DFT results

| Formula | Space group | Case | measured | Functional | Remark | Result |
|---|---|---|---|---|---|---|
| K2AuP | Cmcm | - | volume = 27.90 Å³/atom (diffraction) | GGA-PBEsol | - | V/N 27.3 Å³/atom |
| Ba6HfO8 | Fm-3m, no. 225 | - | - | r²SCAN | - | V/N 20.7 Å³/atom |
| L12 Pt3Ag | Pm-3m | -0.8% uniaxial strain along [001] | - | WC | - | average v_F 4.218 10⁵ m/s |
| ZnHfS3 | R-3c, no. 167 | - | - | vdW-DF3-opt2 | - | V/N 20.8 Å³/atom |
| Ta2AlC MAX phase | P6_3/mmc, no. 194 | - | - | HSE | - | V/N 14.2 Å³/atom |
| Ca2IrCuN2 | Pmmm, no. 47 | - | - | HSE | - | V/N 16.1 Å³/atom |
| GdScO2 | R-3m | at 12 GPa | - | PBEsol+SOC | - | largest single-site spin moment (m_max) 6.707 μ_B; maximum absolute site-resolved orbital moment m_orb 0.029 μ_B |
| LiNiAl2 | Fm-3m, no. 225 | - | - | DFT-LDA | - | V/N 12.1 Å³/atom |
| CsRbSe | P4/nmm, no. 129 | - | - | GGA-PBEsol | - | lowest optical-branch frequency at the BZ center (negative for an imaginary mode) 31.65 cm-1; mean electronic dielectric constant ε_∞ 3.968; n_avg (long-wavelength limit, mean over directions) 1.992 |
| MgCd2S3 | P3m1, no. 156 | biaxially strained by -3% in the (0001) plane | - | MACE-MPA-0 (machine-learned potential) | - | ΔE vs. the undeformed cell 13.08 meV/atom; average in-plane normal stress (+ tensile, − compressive) -2.839 GPa |
| tetragonal LaVO4 | I4_1/amd, no. 141 | uniaxially strained by +3% along [001] | - | HSE06+BSE | doubtful | binding energy of the lowest zero-momentum exciton 1.017 eV; lowest bright exciton energy 3.917 eV; BSE refractive index at 589 nm 2.128 |
| In5Sn | Cmmm, no. 65 | - | - | GGA-PBEsol | doubtful | D(E) averaged from about 0.2 eV below to about 0.2 eV above E_F 0.423 states/eV per atom |
| RhPb2 | I4/mcm, no. 140 | - | band gap = 0 eV (C16, a metal, no gap) | HSE | - | calculated band gap 0.00 eV |
| CaPdAl6 | P4/mmm, no. 123 | - | - | MACE-MPA-0 (machine-learned potential) | without LO-TO splitting | highest optical phonon frequency at Γ 364 cm-1 |
| SrLaNb2O6 | I-42m, no. 121 | - | - | r2SCAN+rVV10 | - | D(E) averaged from about 0.2 eV below to about 0.2 eV above E_F 0.355 states/eV per atom |
| MgLa2SnO6 | R-3, no. 148 | uniaxially strained by +1.6% along [0001] | - | GGA-PBEsol | - | V/N 12.9 Å³/atom |